Within r2SCAN, Hf₃Ga₂ (P4/mbm, No. 127) is found to have a DOS near E_F (about ±0.2 eV) of 1.008 states/eV per atom. Within PBEsol, Na₆CdSn₂ (C2/m, No. 12) (6 GPa) is found to have a DOS near E_F (about ±0.2 eV) of 0.167 states/eV per atom. Within r2SCAN, Re₃Ge (Pm3̄n, No. 223) is found to have a DOS near E_F (about ±0.2 eV) of 0.894 states/eV per atom. Within r2SCAN, Mn2CoPt2Fe3 (Amm2) is found to have a DOS near E_F (about ±0.2 eV) of 0.340 states/eV per atom, a spin polarization ratio near the Fermi energy of -18.25 % and a largest on-site spin moment of 3.741 μB. Within PBEsol, MoCo₅ (Cmmm, No. 65) (+3% (100) biaxial strain, out-of-plane dimension fixed) is found to have a DOS near E_F (about ±0.2 eV) of 1.290 states/eV per atom, a spin polarization ratio near the Fermi energy of -36.39 %, a largest on-site spin moment of 1.285 μB, an E(ε) − E(0) of 29.30 meV/atom and an avg. in-plane stress (+ = tension) of 13.71 GPa. CoPtIr2Si5 (P3m1) was studied in HSEsol, where its DOS near E_F (about ±0.2 eV) equals 0.304 states/eV per atom. Within LDA, Fe3Al (Fm-3m) (-1.2% uniaxial strain along [111]) is found to have a DOS near E_F (about ±0.2 eV) of 1.246 states/eV per atom, an average Fermi velocity of 1.540 10⁵ m/s, a spin polarization ratio near the Fermi energy of 50.00 % and a largest on-site spin moment of 2.134 μB. Experimentally, unstrained Fe3Al (Fm-3m) has an ordered moment of 2.18 μB (for Fe). PdSi₂ (Pnnm, No. 58) was studied in OFR2, where its DOS near E_F (about ±0.2 eV) equals 0.302 states/eV per atom and its ΔE relative to C2/m equals -62.56 meV/atom.